Computed values

We ran PBEsol on rhombohedral ordered In<sub>0.4</sub>Al<sub>0.6</sub>As in R3m ((0001) biaxial strain, ε = -1.5%) and found that its electron effective mass m* is 0.06 m_e. When trigonal RbAgCl<sub>2</sub> in P-3m1 is calculated with PET-OMat-S (machine-learned potential), the volume is 29 Å³/atom. When an atomically thin sheet of TaRhTe<sub>4</sub> is calculated with PBE (remark: doubtful), the vacuum work function is 4.4 eV. When tetragonal ordered Ti<sub>0.5</sub>Zr<sub>0.5</sub>C in P4/mmm is calculated with rev-vdW-DF2, the D(E) averaged from about 0.2 eV below to about 0.2 eV above E<sub>F</sub> is 0.156 states/eV per atom. When NaCuH2O2 in C2 is calculated with PBEsol, the electron effective mass m* is 1.08 m_e. When CuSn2ZnO4 in P4mm (at 8 GPa) is calculated with r²SCAN+rVV10, the volume is 13 Å³/atom. We ran LDA on monoclinic ScGa<sub>2</sub>AlN<sub>4</sub> in Pm and found that its ΔH<sub>f</sub> is -1.3 eV atom⁻¹. When trigonal silicon(IV) oxide (SiO<sub>2</sub>) in P3<sub>1</sub>21 ((0001) biaxial strain, ε = +3.6%) is calculated with PBEsol (remark: without LO-TO splitting), the maximum zone-center phonon frequency (no LO-TO splitting) is 1145 cm-1. In experiments on unstrained SiO2 (P3221), the highest zone-centre phonon is 1157 cm⁻¹ (1.5 K, infrared reflectivity fit).